Simulation summary

crystal; symmetry; system; observed; theory; remark; result
wurtzite AlP; -; -; AlP (F-43m): smallest direct gap 3.6 eV (298 K); PBE0@PBE; -; theoretical minimum direct band gap 3.811 eV
orthorhombic Mn2PtPd3Ni6; Pmm2; -; -; vdW-DF2; -; net magnetization 1.04 μB/atom
wurtzite InSb; -; -; InSb (zinc blende, F-43m): highest zone-centre phonon 180 cm⁻¹ (Raman spectroscopy); revPBE+D3(BJ); without LO-TO splitting; top zone-centre optical mode 183 cm⁻¹
orthorhombic ordered Ba0.5Sr0.5ZrO3; Pmm2; -; -; PBEsol; doubtful; directionally averaged hole effective mass (harmonic mean) 1.311 m0
zinc-blende CdSe; F-43m; -; CdSe (P63mc): volume 28.05 Å³/atom (diffraction); PBEsol; -; average volume per atom 28.2 Å^3/atom
rhombohedral ordered Ge0.6Si0.4; R-3m; -1.2% biaxial strain in the (0001) plane; -; GFN1-xTB (tight binding); -; "strain energy 3.401 meV/atom; mean in-plane stress σ∥ (positive = tensile) -1.981 GPa"
tetragonal TaRe2; I4/mmm; -; -; PET-OMat-S (machine-learned potential); -; "c44 144.9 GPa; Hill-averaged Poisson ratio 0.300; polycrystalline P-wave velocity 4.952 km/s; aggregate shear-wave velocity VS 2.646 km/s; Debye temperature derived from elastic moduli 348.9 K"
anatase-type SnO2; -; -; -; GLLB-SC; -; directionally averaged hole effective mass (harmonic mean) 4.187 m0
Heusler MnPd2Ge; -; -; a = 6.174 Å (L2_1, additional phase present); PBEsol; -; "a-axis lattice constant 6.121 angstrom; density 9.858 g cm⁻³; average nearest-neighbor distance ⟨dNN⟩ 2.651 angstrom; shortest Pd nearest-neighbour distance 2.651 angstrom; longest Pd bond length in the first coordination shell 2.651 angstrom"
rhombohedral ordered TiPtGe0.5Si0.5; R3m; -; -; PBE; -; "a-axis lattice constant 4.202 angstrom; c-axis lattice parameter 20.61 angstrom; density 9.276 g cm⁻³; average nearest-neighbor distance ⟨dNN⟩ 2.552 angstrom; shortest Si nearest-neighbour distance 2.537 angstrom; longest Si bond length in the first coordination shell 2.560 angstrom"
orthorhombic ordered ZrSi0.5Ge0.5O4; Pmmm; -1.5% biaxial strain in the (010) plane; -; r2SCAN; -; me* 0.56 m0
cubic ordered Si0.125Ge0.875; P-43m; -; -; SevenNet-l3i5 (machine-learned potential); -; average volume per atom 23.3 Å^3/atom
monoclinic Zn2SO4; P2/c; -; -; HSE06@PBE; -; theoretical minimum direct band gap 4.100 eV
Sn2ZnSe3; P-3m1; -; -; SCAN; doubtful; mean density of states in a window of roughly ±0.2 eV centred on EF 0.048 states/eV per atom
trigonal ScGe2InTe5; P3m1; -; -; LDA; -; average volume per atom 27.0 Å^3/atom
orthorhombic AgCuO; Cmme; -; -; PET-OMAD-S (machine-learned potential); -; average volume per atom 14.8 Å^3/atom
tetragonal Ti2CrMoAl12; P4/mmm; -; -; r2SCAN; -; "mean density of states in a window of roughly ±0.4 eV centred on EF 0.309 states/eV per atom; electron spin polarization in an energy window around EF -12.19 %; maximum local spin moment 2.682 μ_B"
Al6NP3Sb2; P3m1; at 6 GPa; -; SCAN; -; mean density of states in a window of roughly ±0.4 eV centred on EF 0.099 states/eV per atom
gamma-MoC; -; -; formation enthalpy -8.4 kJ/mol (simple hexagonal, 298 K); r2SCAN; -; ΔEf -0.22 eV/atom
Sm2Te3; Pnma; -; band gap 0.7 eV; LDA; -; theoretical bandgap 0.00 eV
cubic Ti3AlN; Pm-3m; -; -; PBEsol; -; ΔEf -1.06 eV/atom
tetragonal Sr2TiSnO6; P4/m; -; -; MACE-MPA-0 (machine-learned potential); -; ΔEf -2.81 eV/atom
triclinic ordered Sb2Se0.5Te2.5; P1; +3% biaxial strain in the (100) plane; -; HSE06@PBE; -; theoretical minimum direct band gap 0.455 eV
monoclinic Ge5Si6C5; Cm; at 4 GPa; -; LDA; -; "a-axis lattice constant 14.84 angstrom; cell length b 3.311 angstrom; c-axis lattice parameter 11.25 angstrom; density 4.493 g cm⁻³; average nearest-neighbor distance ⟨dNN⟩ 1.946 angstrom; shortest C nearest-neighbour distance 1.843 angstrom"